ZnGa2O4 spinel, on the r2SCAN structure by G₀W₀@r2SCAN -> theoretical band gap 5.0 eV
NaOsO3 in No. 62 by r2SCAN0 -> volume 11 Å³ per atom
MnWO4 in P2/c by HSEsol -> bulk modulus 147 GPa [experiment: bulk modulus 131 GPa (single crystal, high-pressure single-crystal diffraction of Macavei and Schulz)]
ScCo2 in No. 227 by RPBE -> net moment 0.6 μB per atom
Ti2AlC MAX phase in No. 194 by RPBE (remark: the same as without the splitting, since it is a metal in RPBE) -> highest phonon at Γ with LO-TO splitting 628 cm⁻¹
monoclinic NdPO4 by revPBE -> elastic constant C33 124 GPa, elastic constant C44 47.1 GPa, elastic constant C66 47.9 GPa
BaSn2S5 in No. 56 by hybrid DFT (HSE06) -> volume 26 Å³ per atom [experiment: volume 25.21 Å³/atom (293 K, diffraction)]
Nb2AlC MAX phase in P63/mmc by LAK (remark: the same as without the splitting, since it is a metal in LAK) -> highest phonon at Γ with LO-TO splitting 619 cm⁻¹
Li2SO4·H2O in No. 4 by DFT (r2SCAN) -> static permittivity 5 [experiment: static permittivity 6.5 (298 K, component eps33)]
yttrium iron garnet (Y3Fe5O12) by revPBE -> isotropic shear modulus 63.1 GPa, isotropic Young's modulus 164 GPa, isotropic Poisson's ratio 0.299, elastic constant C11 218 GPa, elastic constant C12 95.5 GPa, elastic constant C13 95.5 GPa [experiment: shear modulus 78.33 GPa (garnet, 293 K, Hill average of single-crystal elastic constants, ultrasonic pulse), Young's modulus 201.7 GPa (garnet, 296 K, Hill average of single-crystal stiffnesses), Poisson's ratio 0.294 (garnet, 293 K, Hill average of single-crystal elastic constants, ultrasonic pulse), C11 268 GPa (298 K, ultrasonic velocities), C12 107.7 GPa (single crystal)]
RbSb in No. 19 by RPBE -> energy of formation -0.4 eV per atom [experiment: formation enthalpy -100 kJ/mol (298.15 K, National Bureau of Standards selected value)]
FeGe2 in No. 140 by optB88-vdW -> volume 14 Å³ per atom
K2Mg(CO3)2 in No. 166 by BLYP, Reuss's bound, as under hydrostatic pressure -> bulk modulus 38 GPa [experiment: bulk modulus 57 GPa (single crystal, synchrotron single-crystal XRD in a diamond-anvil cell)]
La3Si2 in No. 127 by SCAN -> energy of formation -0.7 eV per atom
EuZn2P2 in No. 164 by PBE0 -> volume 20 Å³ per atom
delta′-LiAl3 by DFT (PBE) -> bulk modulus 64 GPa
Bi2Ge3O9 in No. 176 by LAK -> theoretical least direct gap 3.64 eV
rock-salt BaS in Fm-3m by r2SCAN+D3 (remark: of the electrons alone, at long wavelengths) -> refractive index 2.10, birefringence 0.000 [experiment: refractive index 2.155 (at 589 nm)]
CsNbB2O6 in No. 31, on the r2SCAN structure by r2SCAN with spin-orbit coupling -> theoretical band gap 3.8 eV
B2 MgAg in No. 221 by LAK -> isotropic shear modulus 27.2 GPa, isotropic Young's modulus 70.5 GPa, isotropic Poisson's ratio 0.296, elastic constant C11 74.1 GPa, elastic constant C12 49.4 GPa, elastic constant C13 49.4 GPa [experiment: C11 83.8 GPa (beta', single crystal, 300 K), C12 59.3 GPa (beta', single crystal, 77 K)]
α-K2Hg3Sn2S8 by hybrid DFT (HSE06) -> lattice constant a 19.949 Å, lattice constant b 9.931 Å, lattice constant c 8.826 Å [experiment: a = 19.563, b = 9.853, c = 8.467 Å (293 K, diffraction, on the paper's own axes)]
Tl2O3 in No. 206 by hybrid DFT (HSE06) -> lattice constant a 10.543 Å [experiment: a = 10.534 Å (diffraction)]
rock-salt NaBr in No. 225 by DFT (LDA) -> longitudinal speed of sound 3.59 km/s, transverse speed of sound 2.01 km/s, Debye temperature 226 K [experiment: longitudinal speed of sound 3.33 km/s (298 K), transverse speed of sound 1.912 km/s (NaCl structure, polycrystal, derived from elastic constants and density, VRH average), Debye temperature 225 K (cubic, single crystal)]
zinc-blende HgSe in F-43m by DFT (LDA) -> energy of formation -0.2 eV per atom [experiment: formation enthalpy -59 kJ/mol (cubic)]